{"formula": "hexagonal close-packed magnesium", "xc": "DFT (PBE)", "volume [Å³/atom]": 22.9, "experimental value": "volume 23.79 Å³/atom (diffraction)"}
{"formula": "ordered MgAgSb0.5As0.5", "sg": "No. 115", "xc": "PET-OMAD-S (machine-learned potential)", "volume [Å³/atom]": 21.2}
{"formula": "cubic niobium carbide", "xc": "r2SCAN meta-GGA", "volume [Å³/atom]": 11.3, "experimental value": "volume 11.16 Å³/atom (diffraction)"}
{"formula": "zincblende Si0.5Ge0.5", "sg": "No. 216", "xc": "DFT (PBEsol)", "volume [Å³/atom]": 21.2}